Computed values

AlBN2 (R3m), +1.5% biaxial strain in the (0001) plane
functional: DFT (PBEsol)
calculated minimum direct band gap: 3.746 eV

antifluorite dirubidium sulfide, under 6 GPa
functional: DFT (PBEsol)
lowest optical-branch frequency at the BZ center (negative for an imaginary mode): 110.2 cm-1
κ_l,avg (300 K): 3.717 W/(m K)
average lattice thermal conductivity of the isotopically pure crystal at 300 K: 3.747 W/(m K)

fcc elemental lithium
functional: DFT (PBEsol)
mean atomic volume: 20.2 Å3/atom
measured: volume = 21.35 Å³/atom (diffraction)

InLi2Rh (F-43m)
functional: DFT (PBEsol)
bulk modulus K: 80 GPa

IrO2 (iridium(IV) oxide) (P4_2/mnm)
functional: PBEsol+SOC
N(E) within ~0.2 eV of E_F: 0.453 states/eV per atom

GaBP2 (P-4m2)
functional: DFT (PBE)
remark: doubtful: the cell and its end members may not have kept one structure
excess enthalpy over a mechanical mixture of F-43m BP and F-43m GaP: 232.0 meV/atom

epsilon-FeSi (P213)
functional: PET-OMAD-S (machine-learned potential)
mean atomic volume: 10.7 Å3/atom

PdSr (Cmcm), keeping the LaPd lattice
functional: WC
N(E) within ~0.2 eV of E_F: 0.225 states/eV per atom
average v_F: 3.230 10⁵ m/s

PdRh (P4/mmm)
functional: PET-OMAD-S (machine-learned potential)
mean atomic volume: 14.0 Å3/atom

Al2CoOs (P4/mmm)
functional: DFT (PBEsol)
mean atomic volume: 12.5 Å3/atom

CdTe (cadmium(II) telluride), (001) in-plane biaxial strain of -2%
functional: GW (G0W0 from PBEsol)
calculated energy gap: 1.32 eV
measured: unstrained CdTe (cubic, F-43m): band gap = 1.45 eV

CaWO4 (calcium wolframate) (I4_1/amd)
functional: PET-OMAD-S (machine-learned potential)
mean atomic volume: 14.9 Å3/atom
measured: CaWO4 (I41/a): volume = 13.02 Å³/atom (298 K, diffraction)

L21 MgNi2Sn
functional: DFT-LDA
N(E) within ~0.2 eV of E_F: 0.466 states/eV per atom
average v_F: 6.835 10⁵ m/s

CaPd (Pm-3m), keeping the CaCd lattice
functional: DFT (PBEsol)
average nearest-neighbour interatomic distance: 3.265 Å
average Pd-site bond length (8 nearest neighbors): 3.265 Å

AgIn2LiTe4 (I-4)
functional: DFT-LDA
formation energy: -0.40 eV per atom

NaCl-type baria, under 1.5 GPa
functional: DFT (PBEsol)
ν (Hill average): 0.302
isotropic aggregate V_P: 4.670 km s⁻¹
transverse wave speed c_T in a polycrystalline solid: 2.489 km s⁻¹
Θ_D (elastic): 303.5 K
measured: BaO (Fm-3m) at ambient pressure: Poisson's ratio = 0.297 (isotropic average of measured elastic constants); BaO (NaCl type, Fm-3m) at ambient pressure: Debye temperature = 291 K (from elastic constants); BaO (rock salt, Fm-3m) at ambient pressure: longitudinal speed of sound = 4.523 km/s (298 K, adiabatic, Hill average of single-crystal constants, ultrasonic pulse), transverse speed of sound = 2.476 km/s (296 K, adiabatic, Hill average of single-crystal constants, ultrasonic pulse)

WMoN (R3m), on the lattice of TaMoN
functional: r2SCAN meta-GGA
N(E) within ~0.2 eV of E_F: 0.548 states/eV per atom
average v_F: 3.802 10⁵ m/s
ħω_p (directional average): 4.305 eV
ab-plane unscreened plasma frequency: 4.623 eV
ω_p ∥ c: 3.586 eV
(ρλ)_avg over directions: 11.73 10⁻¹⁶ Ω m²

zincblende carborundum, under 10 GPa
functional: DFT (PBEsol)
unit cell dimension a: 4.296 Å
density ρ: 3.358 g cm⁻³
average nearest-neighbour interatomic distance: 1.860 Å
shortest C–X distance (X in the first shell): 1.860 Å
longest C bond length in the first coordination shell: 1.860 Å
relative volume variation: -4.089 %
measured: SiC (β, F-43m) at ambient pressure: a = 4.358 Å, density = 3.2 g/cm³ (powder)

K2PdC2 (P-3m1), +1% uniaxial strain along [0001]
functional: DFT (PBEsol)
remark: doubtful
orientationally averaged effective hole mass (harmonic average): 0.776 m_e

Cu3Pt (Pm-3m), (111) in-plane biaxial strain of +1.5%
functional: DFT (PBE)
N(E) within ~0.2 eV of E_F: 0.431 states/eV per atom
average v_F: 5.522 10⁵ m/s
strain energy E_s: 4.550 meV/atom
avg. in-plane stress (+ = tension): 3.866 GPa

AlAsInP (Pmm2)
functional: PET-OMAD-S (machine-learned potential)
mean atomic volume: 24.0 Å3/atom

cubic perovskite caesium cadmium fluoride (Pm-3m), (001) in-plane biaxial strain of +2%
functional: DFT-LDA
strain energy E_s: 6.462 meV/atom
avg. in-plane stress (+ = tension): 2.922 GPa

Hf2NbCN2 (P3m1)
functional: r2SCAN meta-GGA
bulk modulus K: 273 GPa

Al2N3Sc (P3m1), under uniaxial strain of +2% in the [0001] direction
functional: DFT (PBE)
strain energy E_s: 4.805 meV/atom
σ (uniaxial, tension positive): 6.443 GPa